Simulation summary

hexagonal MoReSe4 (space group P-6m2)
functional: PW91
DOS near EF (about ±0.2 eV): 0.625 states/eV per atom
largest local magnetic moment (spin contribution): 0.000 Bohr magnetons

trigonal Ga2NP (space group P-3m1), on the lattice of Al2NP
functional: rVV10
DOS near EF (about ±0.2 eV): 0.306 states/eV per atom
mean magnitude of the group velocity on the Fermi surface: 9.667 10⁵ m/s

orthorhombic ZrTaSi2 (space group Pmm2)
functional: GGA-PBEsol
DOS near EF (about ±0.2 eV): 0.537 states/eV per atom
mean magnitude of the group velocity on the Fermi surface: 5.664 10⁵ m/s

trigonal Pb7Si (space group P3m1)
functional: GGA-PBEsol
DOS near EF (about ±0.2 eV): 0.383 states/eV per atom

Zr2PtNi (space group P4/mmm)
functional: GGA-PBEsol
DOS near EF (about ±0.2 eV): 1.106 states/eV per atom
mean magnitude of the group velocity on the Fermi surface: 4.002 10⁵ m/s

TiNbGe4 (space group Amm2)
functional: r²SCAN
DOS near EF (about ±0.2 eV): 0.522 states/eV per atom

rhombohedral TiYAl2O6 (space group R32)
functional: GGA-PBE
DOS near EF (about ±0.2 eV): 0.266 states/eV per atom
electron spin polarization in an energy window around EF: 100 %
largest local magnetic moment (spin contribution): 1.090 Bohr magnetons

tetragonal TaRu2Al (space group P4/mmm), +1.8% shear strain between [100] and [001]
functional: LDA
DOS near EF (about ±0.2 eV): 0.232 states/eV per atom
mean magnitude of the group velocity on the Fermi surface: 5.063 10⁵ m/s
total energy per atom referenced to zero strain: 1.725 meV per atom
stress in shear: 2.151 GPa

PtPdNi2Ge4 (space group Pm), -1.2% biaxial strain in the (001) plane
functional: GGA-PBE
DOS near EF (about ±0.2 eV): 0.282 states/eV per atom

rhombohedral Hg2AsCl (space group R3m)
functional: revPBE
DOS near EF (about ±0.2 eV): 0.160 states/eV per atom

FeB (space group I41/amd)
functional: GGA-PBE
DOS near EF (about ±0.2 eV): 0.678 states/eV per atom
electron spin polarization in an energy window around EF: -70.11 %
largest local magnetic moment (spin contribution): 1.416 Bohr magnetons
experimental value: FeB (Pnma): ordered moment 1.1 μB (for Fe, 4 K, magnetisation)

rhombohedral PtNi3Al4 (space group R3), at 6 GPa
functional: GGA-PBE
DOS near EF (about ±0.2 eV): 0.242 states/eV per atom

cubic Ti3Ag (space group Pm-3m)
functional: GGA-PBE
DOS near EF (about ±0.2 eV): 1.857 states/eV per atom
modulus of rigidity (Hill average): 20.47 GPa
aggregate Young's modulus Y (VRH): 58.06 GPa
second-order elastic constant C11: 147.3 GPa
second-order elastic constant C12: 103.5 GPa
second-order elastic constant C44: 19.58 GPa

LiAg2 (space group P6/mmm)
functional: GGA-PBEsol
DOS near EF (about ±0.2 eV): 0.282 states/eV per atom
mean magnitude of the group velocity on the Fermi surface: 11.14 10⁵ m/s

alpha-WC, at 12 GPa
functional: GGA-PBEsol
DOS near EF (about ±0.2 eV): 0.143 states/eV per atom
direction-averaged ωp: 3.468 eV
ħω_p,ab: 3.483 eV
c-axis Drude plasma frequency: 3.439 eV
ρ × λ (directional average): 23.64 10⁻¹⁶ Ω m²
product of resistivity and electron mean free path in the ab plane: 22.69 10⁻¹⁶ Ω m²

hexagonal CsLaTi2S6 (space group P-6m2)
functional: GGA-PBEsol
DOS near EF (about ±0.2 eV): 0.284 states/eV per atom

LaPbAlNbO6 (space group F-43m), -3% biaxial strain in the (001) plane
functional: r²SCAN
DOS near EF (about ±0.2 eV): 0.469 states/eV per atom
total energy per atom referenced to zero strain: 21.85 meV per atom
mean in-plane stress σ∥ (positive = tensile): -10.62 GPa

cubic NaMoS3 (space group Pm-3m)
functional: GGA-PBE
DOS near EF (about ±0.2 eV): 0.535 states/eV per atom

orthorhombic Si7C3 (space group Imm2)
functional: r²SCAN
DOS near EF (about ±0.2 eV): 0.148 states/eV per atom

Ba2BiPbN6 (space group C2/m), on the lattice of Ba2BiPbO6
functional: GGA-PBEsol
DOS near EF (about ±0.2 eV): 1.379 states/eV per atom

orthorhombic ordered NbW0.5Mo0.5 (space group Cmm2), +0.8% uniaxial strain along [100]
functional: GGA-PBE
DOS near EF (about ±0.2 eV): 0.655 states/eV per atom
mean magnitude of the group velocity on the Fermi surface: 6.066 10⁵ m/s
total energy per atom referenced to zero strain: 0.721 meV per atom
tension-positive uniaxial stress: 2.236 GPa

HfRh3 (space group Pm-3m)
functional: RPBE
DOS near EF (about ±0.2 eV): 0.946 states/eV per atom
mean magnitude of the group velocity on the Fermi surface: 4.066 10⁵ m/s

Pt3Fe2Ni5 (space group P4/mmm)
functional: GGA-PBE
DOS near EF (about ±0.2 eV): 1.105 states/eV per atom
electron spin polarization in an energy window around EF: -37.11 %
largest local magnetic moment (spin contribution): 2.887 Bohr magnetons

trigonal Tl2CO (space group P3m1), on the lattice of In2CO
functional: LDA
DOS near EF (about ±0.2 eV): 0.195 states/eV per atom
mean magnitude of the group velocity on the Fermi surface: 5.220 10⁵ m/s